Simulation summary

Formula  Space group  System  Method  Remark  Result  measured
Al5P2AsSb2  R3m  -3% biaxial strain in the (0001) plane  hybrid DFT (HSE06)  -  calculated electronic band gap 0.48 eV  -
InGa5P6  P31m  -  DFT (LDA)  -  CBM effective mass 0.13 mₑ  -
stannite Cu2CdGeTe4  -  -  AM05  -  average volume per atom 28.2 Å^3/atom  -
strontium tin telluride SrSnTe2  Cm, monoclinic  -  HSEsol  -  calculated electronic band gap 1.04 eV  -
ordered Mg0.5Hg0.25Zn0.25S  P3m1, trigonal  -  DFT (LDA)  -  harmonic average of the effective mass of holes over crystal directions 0.413 mₑ  -
Cu2IrGa  P4/mmm  -  DFT-PBEsol  without LO-TO splitting  highest-frequency Γ mode without LO–TO splitting 240 cm⁻¹  -
potassium cadmium indium telluride KCd2InTe4  I-42m, tetragonal  -  MS1  -  average volume per atom 39.6 Å^3/atom  -
mercury zinc telluride HgZn2Te3  C222_1, orthorhombic  -  DFT-PBEsol  -  calculated minimum direct energy gap 0.463 eV  -
W-Ir compound WIr  I4_1/amd, tetragonal  -  hybrid DFT (HSE06)  -  calculated electronic band gap 0.00 eV  -
MgGeZn3O5  Imm2, orthorhombic  -  DFT (r2SCAN)  -  density 4.908 g cm⁻³; mean distance to the closest neighbouring atom 1.996 angstrom; unit-cell edge length a 3.273 angstrom; b lattice parameter 3.282 angstrom; c 23.50 angstrom; average distance from the Ge site to its 4 nearest neighbors 2.188 angstrom  -
calcium magnesium sulfide CaMgS2  P4/mmm, tetragonal  -  DFT-PBEsol  without LO-TO splitting  highest-frequency Γ mode without LO–TO splitting 320 cm⁻¹  -
niobium silicide NbSi2  P2_1/m, monoclinic  -  DFT (r2SCAN)  -  unit-cell edge length a 3.545 angstrom; b lattice parameter 3.568 angstrom; c 7.328 angstrom; density 5.505 g cm⁻³; mean distance to the closest neighbouring atom 2.516 angstrom; average distance from Nb to its 10 nearest neighbors 2.711 angstrom  NbSi2 (P6222): density = 5.72 g/cm³
In2HfCl2Br4  C2/m, monoclinic  -  DD-r²SCANH  -  calculated electronic band gap 4.30 eV  -
Rb2Ca2SbBi  P4mm  -  SevenNet-0 (machine-learned potential)  doubtful: it relaxed to a cell whose proportions differ from the given one's by over 8%; without LO-TO splitting  highest-frequency Γ mode without LO–TO splitting 161 cm⁻¹  -
YTaO4  P4/nbm  -  DFT (r2SCAN)  -  average volume per atom 12.1 Å^3/atom  YTaO4 (P2/c): volume = 12.22 Å³/atom (diffraction)
Ti-Ta-Mo compound TiTa2Mo5  I4/mmm, tetragonal  -  EAM (force field)  -  lowest zone-centre optic mode frequency (negative when imaginary) 93.83 cm⁻¹  -
potassium silver carbide KAgC2  P4/mmm, tetragonal  -  hybrid DFT (HSE06)  -  calculated electronic band gap 3.42 eV  -
beryllium cadmium selenide BeCd3Se4  I-42m, tetragonal  -  DFT (r2SCAN)  -  CBM effective mass 0.13 mₑ  -
rhombohedral BiFeO3  R3c, rhombohedral  biaxial ε∥ = -2%, (10-10) plane  PET-OMat-S (machine-learned potential)  -  lowest zone-centre optic mode frequency (negative when imaginary) 85.31 cm⁻¹  -
CdPbGeO4  Pmc2_1, orthorhombic  -  DFT (r2SCAN)  -  electronic density of states near the Fermi level (within about 0.4 eV) 0.096 states/eV per atom  -
Nb-In compound NbIn2  P4/mmm, tetragonal  -  PET-MAD-S 1.6 (machine-learned potential)  -  G_Hill 37.78 GPa; E_VRH 100.1 GPa; stiffness matrix element C11 179.6 GPa; stiffness matrix element C12 34.13 GPa; stiffness matrix element C13 60.13 GPa; stiffness matrix element C33 196.1 GPa  -
PbCdSn2Se4  Pmmm  -  DFT-PBEsol  -  B0 58 GPa  -
hafnium tin oxide HfSnO4  Cmmm, orthorhombic  at a pressure of 7.5 GPa  hybrid DFT (HSE06)  -  average volume per atom 11.9 Å^3/atom  -
GaAl4As4Bi  I-4m2, tetragonal  -  PET-OMat-S (machine-learned potential)  -  lowest zone-centre optic mode frequency (negative when imaginary) 46.08 cm⁻¹; mean κ_lat (T = 300 K) 15.21 W/(m K); 300 K lattice thermal conductivity (LTC) transverse to the c axis 19.15 W/(m K); mean phonon thermal conductivity κph at 300 K, excluding phonon-isotope scattering 15.30 W/(m K)  -
PbMgSSe  R3m, rhombohedral  -  DFT (r2SCAN)  without LO-TO splitting  highest-frequency Γ mode without LO–TO splitting 233 cm⁻¹  -
chromium zirconium tungsten nitride CrZrWN3  P3m1, trigonal  -  PET-OMat-S (machine-learned potential)  without LO-TO splitting  highest-frequency Γ mode without LO–TO splitting 620 cm⁻¹  -
ordered AgPbBr0.5Cl2.5  Cm, monoclinic  -  DFT-PBEsol  doubtful  harmonic average of the effective mass of holes over crystal directions 1.115 mₑ  -
chalcopyrite CuBSe2  -  biaxial ε∥ = -4.5%, (100) plane  DFT (LDA)  -  average volume per atom 15.5 Å^3/atom  -
calcium niobium oxide Ca5NbO6  C2/m, monoclinic  -  DFT (r2SCAN)  -  average distance from the Ca site to its 6 nearest neighbors 2.372 angstrom  -
hafnium tungsten nitride Hf2WN3  Immm, orthorhombic  -  PET-OMat-S (machine-learned potential)  -  lowest zone-centre optic mode frequency (negative when imaginary) -137.9 cm⁻¹  -
Co3Ni  Pm-3m  -  hybrid DFT (HSE06)  -  lowest zone-centre optic mode frequency (negative when imaginary) 191.7 cm⁻¹  -
Ti4CN3  Amm2, orthorhombic  -  SevenNet-l3i5 (machine-learned potential)  -  average volume per atom 10.2 Å^3/atom  -